crystal; space group; case; method; remark; result; measured
PtGe2; Fm-3m; -; r2SCAN meta-GGA; -; volume 18.1 Å³ per atom; PtGe2 (Pnnm): volume 17.39 Å³/atom (diffraction)
Fe4Pt4AlGa; P2/m; -; r2SCAN meta-GGA; -; bulk modulus 187 GPa; -
hexagonal TlLa2RbSe4; P-6m2, #187; -; PBEsol+SOC; doubtful: it includes the strain energy of another functional's geometry; formation energy -1.56 eV per atom; -
trigonal YLi2NaAs2; P-3m1, #164; -; vdW-DF-C09; -; volume 18.7 Å³ per atom; -
hexagonal strontium fluoride; P-62m, #189; on the lattice of BaF2; r2SCAN meta-GGA; without LO-TO splitting; highest zone-center phonon 293 cm⁻¹; unstrained SrF2 (fluorite, Fm-3m): highest zone-centre phonon 383 cm⁻¹ (300 K)
rhombohedral antimony; R-3m, #166; +1.12% shear strain between [1-100] and [0001]; optB88-vdW; -; "density of states within about 0.2 eV of the Fermi level 0.063 states/eV per atom; energy relative to the unstrained cell 0.352 meV/atom; shear stress 0.320 GPa"; -
Mg2TaN3; C2/c; -; optB86b-vdW; doubtful: it includes the strain energy of another functional's geometry; formation energy -1.29 eV per atom; -
tetragonal Mn2SrC2; I4/mmm, #139; -; MACE-MPA-0 (machine-learned potential); -; volume 13.5 Å³ per atom; -
orthorhombic AlInB2P4; Pmm2, #25; at 5 GPa; HSE06 hybrid DFT; -; volume 16.0 Å³ per atom; -
ReRh2; Cmcm; at 7.5 GPa; r2SCAN meta-GGA; -; volume 13.6 Å³ per atom; -
cubic Hg3Te2Cl2; I2_13, #199; -; HSE06 hybrid DFT; -; "lattice constant a 9.575 Å; density 7.021 g/cm³; mean distance to the nearest neighbour 2.777 Å"; a = 9.326 Å, density 7.12 g/cm³ (powder)
tetragonal Pt3LaP; P4mm, #99; -; PET-MAD-S 1.6 (machine-learned potential); -; lowest optical phonon at the zone centre (negative if imaginary) 72.66 cm⁻¹; -
cubic AlRh2Mn; Fm-3m, #225; -; optB88-vdW; -; lowest optical phonon at the zone centre (negative if imaginary) 188.8 cm⁻¹; -
AgAl; Pmma; -; revTPSS; -; density of states within about 0.4 eV of the Fermi level 0.222 states/eV per atom; -
orthorhombic Mg2SrSe3; Immm, #71; -; SG4; -; formation energy -1.41 eV per atom; -
Ba4CaSe5; I4/mmm; -; r2SCAN meta-GGA; doubtful; electron effective mass 0.44 electron masses; -
hexagonal Al2GaN3; P6_3mc, #186; at 12 GPa; r2SCAN meta-GGA; -; "lowest optical phonon at the zone centre (negative if imaginary) 86.64 cm⁻¹; mean lattice thermal conductivity at 300 K 200.1 W/(m K); lattice thermal conductivity across the c axis at 300 K 242.6 W/(m K); lattice thermal conductivity along the c axis at 300 K 115.0 W/(m K); mean lattice thermal conductivity at 300 K with a single isotope of each element 212.5 W/(m K)"; -
Ag3In; P-6m2; -; DFT-LDA; -; volume 17.4 Å³ per atom; Ag3In (Pm-3m): volume 17.79 Å³/atom (diffraction)
cubic ZnCuYLa; F-43m, #216; -; mBEEF; -; volume 23.7 Å³ per atom; -
monoclinic Cu2AgFrTeSe; Cm, #8; 1 + 1 superlattice; r2SCAN meta-GGA; -; "density 5.310 g/cm³; mean distance to the nearest neighbour 2.594 Å; lattice constant a 9.979 Å; lattice constant b 5.331 Å; lattice constant c 7.814 Å; β of the conventional cell 91.06 °"; -
rhombohedral Ga5N3P2; R3m, #160; -; HISS; -; volume 14.3 Å³ per atom; -
tetragonal ordered CdSe0.5Te0.5; I-42d, #122; -; PET-OMAD-S (machine-learned potential); -; bulk modulus 45 GPa; -
InAl2NAs2; Imm2; -2.25% biaxial strain in the (100) plane, other dimensions held; PET-OMat-S (machine-learned potential); without LO-TO splitting; highest zone-center phonon 736 cm⁻¹; -
rhombohedral Sc2SbAsO6; R3m, #160; +1.6% biaxial strain in the (10-10) plane; HSE06 hybrid DFT; -; "theoretical smallest direct gap 5.223 eV; energy relative to the unstrained cell 3.030 meV/atom; mean in-plane stress, positive in tension 2.039 GPa"; -